Calculated properties

DFT (PBEsol) run on WPt4 (I4/m) finished: ΔHf = -0.29 eV atom⁻¹
PET-OMat-S (machine-learned potential) run on CrNiGe (P6₃/mmc, no. 194) (remark: not the ground state) finished: bulk modulus K = 114 GPa
HSE06+D3(BJ) run on TiMoS₂Se₂ (P3m1, no. 156), +3% [112̄0] uniaxial strain, lateral dimensions fixed finished: calculated E_gap = 0.00 eV
optB86b-vdW run on LaIrGa₂ (Cmcm, no. 63) (remark: doubtful: it includes the strain energy of another functional's geometry) finished: ΔHf = -0.74 eV atom⁻¹
HSE06 hybrid DFT run on ReB₂ (P6₃/mmc, no. 194) finished: DOS near EF (about ±0.4 eV) = 0.306 states/eV per atom
DFT (PBEsol) run on GeSn₃ (Pmmn, no. 59) finished: atomic volume = 31.5 A^3/atom
SCAN+rVV10 run on MoVTe₄ (P3̄m1, no. 164), under biaxial strain of -2% in the (0001) plane finished: maximum atom-resolved spin moment = 1.223 Bohr magnetons
r2SCAN meta-GGA run on Ag₄SiGeS₆ (P1, no. 1), -2% uniaxial strain parallel to [100] finished: unit-cell edge length a = 6.398 Å, b-axis length = 6.650 Å, c lattice constant = 7.053 Å, density = 4.665 g/cc, average distance from each atom to its closest neighbor = 2.267 Å, minimum distance from S to its nearest neighbors = 2.076 Å
r2SCAN meta-GGA run on Li₃GaN₂ (Ia3̄, no. 206), under biaxial strain of -3% in the (110) plane finished: lowest zone-centre optic mode frequency (negative when imaginary) = 159.3 cm⁻¹, relative permittivity εr (electronic contribution, averaged over directions) = 4.662, isotropically averaged refractive index n(λ → ∞) = 2.159
HSEsol run on YSbSe₃ (Cc, no. 9), constrained to the BiSbSe₃ lattice finished: calculated E_gap = 0.82 eV
DFT (PBEsol) run on Sr4MgZn3Ge4 (C2/m) finished: atomic volume = 24.4 A^3/atom
HISS run on InFeGaF6 (C2) (remark: without LO-TO splitting) finished: highest optical phonon frequency at Γ = 532 cm⁻¹
PBEsol+SOC run on AuPd₃ (Cmmm, no. 65) finished: DOS near EF (about ±0.2 eV) = 1.554 states/eV per atom, average Fermi velocity = 2.591 10⁵ m/s
PET-OMAD-S (machine-learned potential) run on MgPd3Cu2 (P-3m1), +3% biaxial strain in the (10-10) plane finished: atomic volume = 14.1 A^3/atom
r2SCAN meta-GGA run on In₄NPSb₂ (R3m, no. 160), under biaxial strain of -1.5% in the (0001) plane finished: unit-cell edge length a = 4.172 Å, c lattice constant = 42.87 Å, density = 5.765 g/cc, average distance from each atom to its closest neighbor = 2.500 Å, minimum distance from N to its nearest neighbors = 2.163 Å, maximum distance from N to its first-shell neighbors = 2.163 Å
HSE06+D3 run on C₂H₅F₆N₂Bi (P2₁/c, no. 14), constrained to the C₂H₅F₆N₂Sb lattice finished: calculated E_gap = 4.66 eV
DFT-LDA run on Rb2MnBr4 (I4/mmm) (remark: not the ground state) finished: atomic volume = 31.2 A^3/atom
PET-OMat-S (machine-learned potential) run on Heusler Ni₂CuSn, +3% uniaxial strain parallel to [110] finished: atomic volume = 13.3 A^3/atom; vs lab value: unstrained Ni2CuSn (Fm-3m): volume = 13.05 Å³/atom (diffraction)
DFT (PBEsol) run on Rh₇Pt (Fmm2, no. 42) finished: atomic volume = 13.7 A^3/atom
r2SCAN meta-GGA run on V5Ru4Pt (P4/mmm) finished: density = 10.27 g/cc, average distance from each atom to its closest neighbor = 2.597 Å, unit-cell edge length a = 3.047 Å, c lattice constant = 14.88 Å, average of the 14 shortest interatomic distances from the Pt site = 2.828 Å
DFT-LDA run on NbZn₂ (I4/mmm, no. 139) finished: lowest zone-centre optic mode frequency (negative when imaginary) = 168.1 cm⁻¹
SevenNet-l3i5 (machine-learned potential) run on Au2Mg (P63/mmc) finished: arithmetic mean of the Voigt and Reuss shear moduli = 9.95 GPa, modulus of elasticity (Hill average) = 28.83 GPa, elastic tensor component C11 = 111.1 GPa, elastic tensor component C12 = 92.99 GPa, elastic tensor component C13 = 73.64 GPa, elastic tensor component C33 = 152.4 GPa
HSE06 hybrid DFT run on AgInSiSe₄ (I4̄, no. 82) finished: calculated minimum direct band gap = 2.373 eV, harmonic mean of the directional hole effective masses = 0.968 m₀
DFT (PBEsol) run on BaPbRhGe2 (I4mm) finished: elastic tensor component C33 = 126.7 GPa, elastic tensor component C44 = 32.01 GPa, VRH Poisson's ratio = 0.296, polycrystalline P-wave velocity = 3.878 km s⁻¹, polycrystalline transverse sound velocity = 2.088 km s⁻¹, Debye temperature from elastic constants = 243.6 K
DFT (PBEsol) run on Bi₂RuScO₆ (P4/mmm, no. 123) finished: ΔHf = -1.54 eV atom⁻¹
optPBE-vdW run on Ba₄ZnAg₂Al (Pmm2, no. 25), Pmm2 atomic arrangement with 0% mixed pairs (remark: doubtful: it includes the strain energy of another functional's geometry) finished: energy difference ΔE with respect to the Pmm2 arrangement having 50% dissimilar-atom pairs = -10.22 meV/atom
AM05 run on AlPS₂Se₂ (P1, no. 1) finished: calculated minimum direct band gap = 2.058 eV
r2SCAN meta-GGA run on TaAu₅ (P4/mmm, no. 123) finished: unit-cell edge length a = 2.949 Å, c lattice constant = 12.09 Å, density = 18.42 g/cc, average distance from each atom to its closest neighbor = 2.879 Å, minimum distance from Au to its nearest neighbors = 2.853 Å, maximum distance from Au to its first-shell neighbors = 2.949 Å
EAM (force field) run on Ni₂CuAl₄ (R3m, no. 160) (remark: doubtful: it relaxed to a cell whose proportions differ from the given one's by over 8%) finished: atomic volume = 14.4 A^3/atom
HSE06 hybrid DFT run on LuGa₃C₃ (Cc, no. 9) finished: conduction-band effective mass = 0.57 m₀
r2SCAN0 run on Au₂AlGaS₄ (I222, no. 23) finished: calculated E_gap = 2.85 eV
PET-MAD-S 1.6 (machine-learned potential) run on Hg3Zn3SeTe5 (P3m1) finished: ΔHf = -0.40 eV atom⁻¹